Simulation summary

| crystal | space group | case | method | remark | result | experimental value |
|---|---|---|---|---|---|---|
| TaVSi$_6$C$_8$ | Pm, no. 6 | [100] axis strained uniaxially by -3% | PBEsol | - | N(E) within ~0.4 eV of E$_F$ 0.245 states/eV per atom; spin polarisation near the Fermi level 2.07 %; highest spin magnetic moment among all atomic sites 0.447 Bohr magnetons; strain-induced change in total energy 12.67 meV per atom; applied uniaxial stress (σ > 0 for tension) -11.84 GPa | - |
| ZrIr$_8$ intermetallic | I4/mmm, no. 139 | - | MACE-MPA-0 (machine-learned potential) | - | mean atomic volume 15 Å3/atom | - |
| barium hafnium selenide (Ba$_2$HfSe$_4$) | P2$_1$/m, no. 11 | shear strain of +3.38% between the [100] and [010] directions | r2SCAN | - | conduction-band effective mass 0.66 mₑ | - |
| potassium silver barium antimonide (KAgBa$_2$Sb$_2$) | P$\bar{6}$m2, no. 187 | - | SevenNet-l3i5 (machine-learned potential) | - | ΔH$_f$ -0.6 eV atom⁻¹ | - |
| TiAu3 | Pm-3m | - | r2SCAN | - | magnetic moment 0.5 μ_B/atom | - |
| Cd$_6$S$_2$SeTe$_3$ | P3m1, no. 156 | - | Stillinger-Weber (force field) | - | bulk modulus B$_0$ 48 GPa | - |
| AuCu2Ag | I-4m2 | - | RPA@r²SCAN | - | ΔH$_f$ 0.0 eV atom⁻¹ | - |
| TeAsBr | P21/m | - | vdW-DF-cx | - | conduction-band effective mass 0.26 mₑ | - |
| GeIn$_2$Te$_4$ | I$\bar{4}$, no. 82 | - | revTPSS | - | hole conductivity effective mass (directional harmonic mean) 0.574 mₑ | - |
| WTi$_2$S$_2$Se$_2$Te$_2$ | P3m1, no. 156 | - | HISS | - | calculated E$_g$ 0.0 eV | - |
| Mo4GaTe4Se4 | F-43m | +1.5% biaxial strain in the (001) plane, other dimensions held | r2SCAN | - | magnetic moment 0.1 μ_B/atom | - |
| anatase TiO$_2$ | I4$_1$/amd, no. 141 | +1% isotropic strain within the (001) plane | B3LYP | - | calculated E$_g$ 3.9 eV | unstrained TiO2 (anatase, I41/amd): band gap 3.2 eV |
| HfZr$_2$Mg$_3$ intermetallic | I4/mmm, no. 139 | -1% isotropic strain within the (110) plane | r2SCAN | - | mean atomic volume 21 Å3/atom | - |
| Ba$_6$MgHg intermetallic | I4/mmm, no. 139 | - | PBEsol | - | N(E) within ~0.2 eV of E$_F$ 1.401 states/eV per atom; G$_H$ 8.90 GPa; polycrystalline Young's modulus (Hill) 21.57 GPa; single-crystal elastic constant C11 24.50 GPa; single-crystal elastic constant C12 8.23 GPa; single-crystal elastic constant C13 7.49 GPa | - |
| Ni$_3$Ag$_2$In intermetallic | C2, no. 5 | pressure: 10 GPa | r2SCAN | - | length of lattice vector a 8.221 Å; unit cell dimension b 4.477 Å; c-axis length 5.137 Å; ρ$_{calc}$ 10.44 g/cm3; average nearest-neighbour interatomic distance 2.559 Å; min. Ni–1NN distance 2.524 Å | - |
| Si$_2$H$_2$Cl$_4$ | P2$_1$/c, no. 14 | pressure: 6 GPa | HSE06+BSE | - | E$_b$ (lowest direct exciton) 1.085 eV; energy of the lowest optically active exciton 4.447 eV; real part of the complex refractive index at 589 nm with excitonic effects 2.051 | - |
| VCd intermetallic | P2$_1$/m, no. 11 | - | PBEsol | - | average nearest-neighbor distance at the 12-coordinate Cd site 2.960 Å | - |
| Ti$_3$MoIr$_2$ intermetallic | P$\bar{3}$m1, no. 164 | - | BEEF-vdW | doubtful: it includes the strain energy of another functional's geometry | ΔH$_f$ -0.7 eV atom⁻¹ | - |
| bismuth indium sulfide (BiInS$_3$) | R3m, no. 160 | constrained to the BiInSe$_3$ lattice | HISS+SOC | doubtful | hole conductivity effective mass (directional harmonic mean) 0.956 mₑ | - |
| YPd2Tl3 | P6/mmm | - | PET-OMAD-S (machine-learned potential) | - | bulk modulus B$_0$ 89 GPa | - |
| Nb$_6$Au$_7$ intermetallic | R$\bar{3}$m, no. 166 | - | HSE03 | - | N(E) within ~0.4 eV of E$_F$ 0.860 states/eV per atom | - |
| titanium tin platinum sulfide (TiSnPtS$_6$) | R3, no. 146 | -1% isotropic strain within the (0001) plane | TASK | doubtful | hole conductivity effective mass (directional harmonic mean) 1.296 mₑ | - |
| WRu6Al5 | Cmmm | - | HSEsol | - | N(E) within ~0.4 eV of E$_F$ 0.335 states/eV per atom | - |
| Co$_3$Al$_2$ intermetallic | R$\bar{3}$m, no. 166 | - | PBEsol+DMFT | - | largest long-lived d-shell local moment in the paramagnetic state 0.454 Bohr magnetons; largest instantaneous d-electron local moment 1.449 Bohr magnetons; effective mass enhancement 1.790 | - |